Simulation summary

At the HSE06 hybrid DFT level, LaAg4Zn (space group Cmmm) shows a density of states within about 0.2 eV of the Fermi level of 0.472 states/eV per atom.

According to r²SCAN+rVV10, face-centered cubic Ir (uniaxial strain ∥ [110]: -0.8%) has a density of states within about 0.2 eV of the Fermi level of 0.879 states/eV per atom, a mean Fermi velocity of 8.120 10⁵ m/s, a Drude plasma energy (mean over directions) of 10.81 eV, a resistivity times mean free path, ρλ (mean over directions) of 3.716 10⁻¹⁶ Ω m², an energy relative to the unstrained cell of 1.830 meV/atom and a uniaxial stress, positive in tension of -5.157 GPa. In the lab, Ir (Fm-3m) shows a product of resistivity and mean free path of 3.8 10⁻¹⁶ Ω m² (film, 295 K, by Fuchs' model, Fuchs-Sondheimer fit of resistivity against thickness).

At the r2SCAN meta-GGA level, orthorhombic Ag2Ca (space group Imma) shows a density of states within about 0.2 eV of the Fermi level of 0.363 states/eV per atom, a Drude plasma energy (mean over directions) of 5.243 eV and a resistivity times mean free path, ρλ (mean over directions) of 15.34 10⁻¹⁶ Ω m².

According to WC, rhombohedral ScErO2 (space group R-3m) has a density of states within about 0.2 eV of the Fermi level of 3.185 states/eV per atom, a mean Fermi velocity of 0.401 10⁵ m/s, a spin polarisation near the Fermi level of -94.32 % and a largest spin moment on one atom of 2.645 μB.

According to rVV10, trigonal SnHf2Se4Te2 (space group P3m1) has a density of states within about 0.2 eV of the Fermi level of 0.233 states/eV per atom, a shear modulus (Hill average) of 14.72 GPa, a Young's modulus (Hill average) of 38.14 GPa, an elastic constant C11 of 81.58 GPa, an elastic constant C12 of 25.12 GPa and an elastic constant C13 of 12.80 GPa.

According to WC, trigonal ZnAuLaAs2 (space group P3m1) has a density of states within about 0.2 eV of the Fermi level of 0.067 states/eV per atom.

At the optB86b-vdW level, tetragonal ZnPd2Hf3 (space group P4mm) shows a density of states within about 0.2 eV of the Fermi level of 0.811 states/eV per atom.

At the DFT-LDA level, YHfN2 (space group R-3m) shows a density of states within about 0.2 eV of the Fermi level of 0.214 states/eV per atom and a mean Fermi velocity of 9.136 10⁵ m/s.

At the LDA+SOC level, rhombohedral ZnSiAs2 (space group R3m) (P = 3 GPa) shows a density of states within about 0.2 eV of the Fermi level of 0.149 states/eV per atom.

At the DFT (PBEsol) level, hexagonal IrY (space group P63/mmc) (remark: doubtful) shows a density of states within about 0.2 eV of the Fermi level of 0.974 states/eV per atom.

According to r²SCAN-L, V6N (space group P-31m) (on the lattice of Ti6N) has a density of states within about 0.2 eV of the Fermi level of 1.722 states/eV per atom.

At the AM05 level, Mo3WN4 (space group P-6m2) (+1.6% uniaxial strain along [11-20]) shows a density of states within about 0.2 eV of the Fermi level of 0.530 states/eV per atom.

According to HSE06 hybrid DFT, orthorhombic Al2La3 (space group Immm) (same cell size and shape as La3In2) has a density of states within about 0.2 eV of the Fermi level of 0.689 states/eV per atom.

At the HSE06 hybrid DFT level, rhombohedral Ti2B (space group R-3m) shows a density of states within about 0.2 eV of the Fermi level of 0.580 states/eV per atom and a mean Fermi velocity of 3.538 10⁵ m/s.

At the HSE06 hybrid DFT level, Au2AgAl (space group P4/mmm) shows a density of states within about 0.2 eV of the Fermi level of 0.217 states/eV per atom and a mean Fermi velocity of 13.14 10⁵ m/s.

At the r²SCAN+SOC level, orthorhombic AlIn3P3N (space group Pmm2) shows a density of states within about 0.2 eV of the Fermi level of 0.023 states/eV per atom.

At the DFT-LDA level, rhombohedral AlGaNAs (space group R3m) shows a density of states within about 0.2 eV of the Fermi level of 0.155 states/eV per atom and a mean Fermi velocity of 5.109 10⁵ m/s.

At the DFT-LDA level, LaZnAs (space group P3m1) (on the lattice of LaAuAs) shows a density of states within about 0.2 eV of the Fermi level of 0.249 states/eV per atom and a mean Fermi velocity of 3.362 10⁵ m/s.

At the DFT-LDA level, tetragonal Sc2LaSi3 (space group P4/mmm) (same cell size and shape as LaSc2Al3) shows a density of states within about 0.2 eV of the Fermi level of 0.884 states/eV per atom.

At the DFT (PBEsol) level, tetragonal CrFe2Ti (space group P4/mmm) shows a density of states within about 0.2 eV of the Fermi level of 1.167 states/eV per atom, a mean Fermi velocity of 1.903 10⁵ m/s, a spin polarisation near the Fermi level of 67.83 %, a shear modulus (Hill average) of 71.81 GPa, a Young's modulus (Hill average) of 194.7 GPa and an elastic constant C11 of 331.2 GPa.

According to DFT (PBEsol), B2 RuTi (space group Pm-3m) (uniaxial strain ∥ [111]: -1.5%) has a density of states within about 0.2 eV of the Fermi level of 0.252 states/eV per atom, a mean Fermi velocity of 7.370 10⁵ m/s, an energy relative to the unstrained cell of 2.468 meV/atom and a uniaxial stress, positive in tension of -3.802 GPa.

According to HSE06 hybrid DFT, orthorhombic CuPt2W (space group Pmmm) has a density of states within about 0.2 eV of the Fermi level of 0.514 states/eV per atom, a mean Fermi velocity of 5.814 10⁵ m/s, a shear modulus (Hill average) of 114.4 GPa, a Young's modulus (Hill average) of 300.2 GPa, a Poisson's ratio (Hill average) of 0.312 and a longitudinal speed of sound in a polycrystal of 4.770 km/s.

According to HSE06 hybrid DFT, monoclinic Pt2CdSi2 (space group C2/m) (same cell size and shape as MgPt2Si2) has a density of states within about 0.2 eV of the Fermi level of 0.268 states/eV per atom.

According to HSE06 hybrid DFT, hexagonal CuLaSb (space group P63/mmc) has a density of states within about 0.2 eV of the Fermi level of 0.726 states/eV per atom.

According to DFT-LDA, cubic Al6CuRu (space group Fm-3m) (remark: doubtful) has a density of states within about 0.2 eV of the Fermi level of 0.402 states/eV per atom.

At the r2SCAN meta-GGA level, AlHfZn (space group I4mm) shows a density of states within about 0.2 eV of the Fermi level of 0.484 states/eV per atom, a mean Fermi velocity of 5.446 10⁵ m/s, a Drude plasma energy (mean over directions) of 5.128 eV, a Drude plasma energy (in the basal plane) of 5.796 eV, a Drude plasma energy (along c) of 3.418 eV and a resistivity times mean free path, ρλ (mean over directions) of 11.90 10⁻¹⁶ Ω m².

According to WC, Cr3Si-type V3Ge (under uniaxial strain of +2.4% in the [110] direction, other dimensions fixed) has a density of states within about 0.2 eV of the Fermi level of 1.536 states/eV per atom.

At the DFT (PBEsol) level, NbIrCo (space group P63/mmc) (at 12 GPa) shows a density of states within about 0.2 eV of the Fermi level of 0.733 states/eV per atom.

At the TM level, cubic IrMnTe (space group F-43m) shows a density of states within about 0.2 eV of the Fermi level of 0.426 states/eV per atom, a mean Fermi velocity of 4.869 10⁵ m/s, a spin polarisation near the Fermi level of 96.72 % and a largest spin moment on one atom of 3.731 μB.

According to DFT (PBEsol), tetragonal NiCo2Ta (space group P4/mmm) has a density of states within about 0.2 eV of the Fermi level of 0.632 states/eV per atom, a mean Fermi velocity of 2.390 10⁵ m/s, a spin polarisation near the Fermi level of -51.57 %, a shear modulus (Hill average) of 140.0 GPa, a Young's modulus (Hill average) of 356.3 GPa and an elastic constant C11 of 403.9 GPa.

At the r2SCAN meta-GGA level, orthorhombic TaNb3AsBi3 (space group Pmm2) (uniaxial strain ∥ [010]: -1.2%) shows a density of states within about 0.2 eV of the Fermi level of 0.254 states/eV per atom, an energy relative to the unstrained cell of 1.044 meV/atom and a uniaxial stress, positive in tension of -1.310 GPa.

At the r2SCAN meta-GGA level, hexagonal Zr2N2Te (space group P63/mmc) shows a density of states within about 0.2 eV of the Fermi level of 0.091 states/eV per atom.